Simulation summary

Formula	Space group	System	Functional	Remark	Result	experiment
ordered Mg0.4Cd0.6O	I-4m2, #119	-	SCAN	-	calculated energy gap 0.8 eV	-
KBr	Pm-3m	-	r2SCAN	-	electron effective mass m* 0.34 m₀	KBr (Fm-3m): electron mass = 0.7 m_e (polaron mass, cyclotron resonance)
CoPO4	P3121	-	PET-OMat-S (machine-learned potential)	-	mean atomic volume 14 Å3/atom	-
Mg3SeTe2	I-4m2, #119	-	HSE06	-	calculated energy gap 3.0 eV	-
TaTi3Si2Ge2	Pmmm	-	PET-OMAD-S (machine-learned potential)	without LO-TO splitting	ω_max(Γ) 377 1/cm	-
CSi3	R3m, #160	-	LAK	-	average DOS within approximately ±0.2 eV of the Fermi level 0.175 states/eV per atom; ⟨vF⟩ 7.441 10⁵ m/s	-
HfZrS4	P-3m1	-1.6% biaxial strain in the (0001) plane	HSEsol	-	calculated energy gap 1.3 eV	-
Rh2Ru3	C2/m, #12	+6.75% shear strain between [001] and [010]	SevenNet-l3i5 (machine-learned potential)	-	E_strain 13.63 meV/atom; σ_shear 4.578 GPa	-
antifluorite Cu2Se	Fm-3m, #225	-	PBE	-	bulk modulus K 82 GPa	-
TiInO3	R3c	-	LDA	-	a 5.417 Å; lattice constant c 13.00 Å; volumetric mass density 6.355 g/cm³; average nearest-neighbor distance 1.996 Å	-
Sn2CdO3	P4/nmm	-	rev-vdW-DF2	-	average DOS within approximately ±0.4 eV of the Fermi level 0.190 states/eV per atom	-
GaAl2N3	P-3m1	+1.2% biaxial strain in the (10-10) plane	PBEsol	-	E_strain 4.398 meV/atom; direction-averaged in-plane stress σip (positive for tension) 6.783 GPa	-
W3ReS2Se6	Pm	-	LDA	-	average DOS within approximately ±0.4 eV of the Fermi level 0.226 states/eV per atom	-
Al2NP	P3m1, #156	-	LDA	-	mean atomic volume 15 Å3/atom	-
Bi3Ba4	I-43d, #220	-	PBEsol	-	formation energy -1.0 eV per atom	-
L21 Co2MnSi	-	-	r2SCAN	-	second-order elastic constant C12 181.4 GPa; second-order elastic constant C44 167.6 GPa; largest local spin magnetic moment μ_spin 3.075 Bohr magnetons; νH 0.272; longitudinal wave velocity of the polycrystalline aggregate 7.339 km/s; polycrystalline shear wave velocity 4.105 km/s	ordered moment = 3.6 μB (L21, for Mn)
MnInF4	P-43m, #215	-	PBEsol	not the ground state	total magnetic moment per atom 0.7 Bohr magnetons per atom	-
Nb2Ti3N5	I4/mmm	-	PBEsol	-	average DOS within approximately ±0.2 eV of the Fermi level 0.422 states/eV per atom	-
As2Se5	Fdd2, #43	-	PBE+D3(BJ)	-	mean atomic volume 28 Å3/atom	-
SnTiHf2S8	-	2D sheet	LDA	-	electron affinity χ 6.0 eV	-
ordered Zr0.5Ti0.5O2	I-4m2, #119	-1% biaxial strain in the (001) plane	PBE	-	mean atomic volume 13 Å3/atom	-
Sn4Ni3	C2/m, #12	-3% biaxial strain in the (100) plane	rSCAN	-	average DOS within approximately ±0.2 eV of the Fermi level 0.336 states/eV per atom	-
HfNbTi2Si4	Pmmm, #47	-	TPSS	-	calculated energy gap 0.0 eV	-
ordered W0.5Mo0.5Te2	P-3m1, #164	+2% biaxial strain in the (0001) plane	rev-vdW-DF2	doubtful	hole effective mass mh* harmonically averaged over directions 1.294 m₀	-
Mo2W2S3Se5	P3m1, #156	-2% biaxial strain in the (0001) plane	GFN1-xTB (tight binding)	-	calculated minimum direct band gap 1.155 eV	-
epsilon-CoSi	-	+3% biaxial strain in the (001) plane	PBE	-	E_strain 21.90 meV/atom; direction-averaged in-plane stress σip (positive for tension) 10.29 GPa	-
NbS2	P-3m1, #164	+2% biaxial strain in the (0001) plane	PBE+D3(BJ)	-	a 3.383 Å; lattice constant c 5.677 Å; volumetric mass density 4.634 g/cm³; average nearest-neighbor distance 2.478 Å; shortest Nb–neighbor distance in the first coordination shell 2.478 Å; longest Nb bond length in the first coordination shell 2.478 Å	NbS2 (P-3m1): a = 3.42, c = 5.938 Å (film, 293 K, synchrotron powder XRD); unstrained NbS2 (rhombohedral, R3m): density = 4.4 g/cm³ (298 K)
AgAuNi2	Pmm2, #25	-1% uniaxial strain along [100]	PBEsol	-	total magnetic moment per atom 0.2 Bohr magnetons per atom	-
V2W	Fd-3m, #227	-	PET-OMAD-S (machine-learned potential)	-	wavenumber of the lowest-lying optical phonon at the Brillouin zone centre (negative if imaginary) 148.1 1/cm	-
Be2CdGe2	P4/nmm, #129	-	PET-MAD-S 1.6 (machine-learned potential)	without LO-TO splitting	ω_max(Γ) 554 1/cm	-
AlB5P6	Amm2, #38	-	LDA	doubtful: it includes the strain energy of another functional's geometry	formation energy 0.2 eV per atom	-
HgTe	P3221	+0.75% biaxial strain in the (0001) plane	PBE+D3	-	calculated minimum direct band gap 0.408 eV	unstrained HgTe (F-43m): band gap = 0 eV (a semimetal, at an unstated temperature)